## beta-Si3N4 (space group P63/m), started as P63
HSE06@PBE results
calculated Eg (direct): 5.955 eV
experimental value: Si3N4 (γ, spinel, Fd-3m): band gap 5.05 eV

## ZnSiO3 (space group Cm)
rigid-ion Morse (force field) results
remark: doubtful: it relaxed to a cell whose proportions differ from the given one's by over 8%; without LO-TO splitting
highest Γ-point phonon frequency: 961 cm^-1

## WS2, sheet
LAK results
ionization potential: 5.87 eV

## Al2TeSe (space group R3m)
PBE+D3(BJ) results
remark: doubtful
relative permittivity εr (electronic contribution, averaged over directions): 7.741
directionally averaged long-wavelength refractive index: 2.782

## TiW (space group Pm-3m), under biaxial strain of +0.5% in the (001) plane
EAM (force field) results
lowest optical-branch frequency at the BZ center (negative for an imaginary mode): 247.2 cm^-1

## AgAsO2 (space group C2), uniaxial strain ∥ [001]: +0.5%
PBEsol results
volume per atom: 16.2 Å^3/atom

## Ca4ZnO5 (space group R-3m)
rigid-ion Morse (force field) results
volume per atom: 12.7 Å^3/atom

## TiN, uniaxial strain ∥ [001]: +1%
PBEsol results
lowest optical-branch frequency at the BZ center (negative for an imaginary mode): 505.3 cm^-1

## W4S3Se2Te3 (space group Pm), under biaxial strain of +1.5% in the (001) plane
r2SCAN+rVV10 results
strain energy: 6.716 meV/atom
mean in-plane normal stress in the tension-positive convention: 3.092 GPa

## K2CdSe2O6 (space group R-3m), under biaxial strain of -1% in the (0001) plane
HSE06@PBE results
calculated band gap: 5.20 eV
experimental value: unstrained K2CdSe2O6 (R-3m): band gap 4.77 eV (powder, UV-vis diffuse reflectance)

## MgCd2BeS4 (space group P3m1)
PBEsol results
volume per atom: 21.6 Å^3/atom

## Co3TeO6 (space group R-3)
CHGNet 0.3.0 (machine-learned potential) results
remark: doubtful: it relaxed to a cell whose proportions differ from the given one's by over 8%
lowest optical-branch frequency at the BZ center (negative for an imaginary mode): 72.77 cm^-1

## GaAlN2 (space group P3m1), +2% uniaxial strain along [1-100]
AM05 results
harmonic average of the effective mass of holes over crystal directions: 0.592 m₀

## Fe2Pb (space group P63/mmc)
revTPSS results
near-Fermi-level density of states (DOS, window half-width ≈ 0.2 eV): 0.880 states/eV per atom
electron spin polarization in an energy window around EF: -64.40 %
maximum local spin moment: 2.654 Bohr magnetons

## CuZnS2 (space group P-6m2)
HSE06 results
calculated band gap: 0.00 eV

## AgAlSSe (space group Cc)
PBE results
smallest first-neighbour distance of silver: 2.556 Å
longest center-to-vertex distance in the Ag coordination polyhedron: 2.702 Å

## InAlS3 (space group P63/mmc), +1% uniaxial strain along [11-20], other dimensions held
r2SCAN results
calculated band gap: 1.73 eV

## Ta4C3Si (space group P63/mmc)
r2SCAN results
volume per atom: 12.4 Å^3/atom

## HfZr2TiSi4 (space group Pmm2), at a pressure of 12 GPa
LDA results
volume per atom: 15.0 Å^3/atom

## Fe4PtPdNi2 (space group Pmm2), -1.5% biaxial strain in the (100) plane
PBEsol results
magnetization M: 1.61 μB/atom

## Cu2TaNbO6 (space group R3)
PBE+U results
remark: doubtful
harmonic average of the effective mass of holes over crystal directions: 2.996 m₀

## cubic perovskite CaHfO3 (space group Pm-3m)
r2SCAN results
remark: doubtful
harmonic average of the effective mass of holes over crystal directions: 1.261 m₀

## HgMgSe2 (space group P3m1)
PBE results
heat of formation: -0.74 eV atom⁻¹

## PbBVO5 (space group P31)
r2SCAN results
magnetization M: 0.00 μB/atom

## Hf3SeS5, sheet
HSE06@PBE results
calculated band gap: 1.94 eV

## Sn2GeSiN4 (space group Pmc21)
revTPSS results
calculated band gap: 0.47 eV

## Au3Cu3Sn2 (space group Amm2), uniaxial strain ∥ [100]: +1.5%
PBEsol results
a-axis lattice constant: 4.404 Å
cell length b: 6.027 Å
lattice parameter c: 9.973 Å
volumetric mass density: 12.79 g/cm^3
nearest-neighbor distance averaged over all atoms: 2.664 Å
smallest first-neighbour distance of tin: 2.726 Å

## LuAl3O6 (space group R3)
PBE+D3 results
harmonic average of the effective mass of holes over crystal directions: 2.304 m₀

## LuAlO3 (space group R3c)
PBEsol results
CBM effective mass: 0.38 m₀

## Ge2SbGaTe5 (space group P3m1), +1% biaxial strain in the (0001) plane
vdW-DF-C09 results
near-Fermi-level density of states (DOS, window half-width ≈ 0.2 eV): 0.254 states/eV per atom

## GeBi2Sb2Te7 (space group P3m1)
rVV10 results
remark: doubtful: the gap is so narrow that the bands may be inverted
harmonic average of the effective mass of holes over crystal directions: 0.075 m₀

## KFe2Se2 (space group I4/mmm), at 1.5 GPa
r2SCAN results
remark: doubtful
near-Fermi-level density of states (DOS, window half-width ≈ 0.2 eV): 0.484 states/eV per atom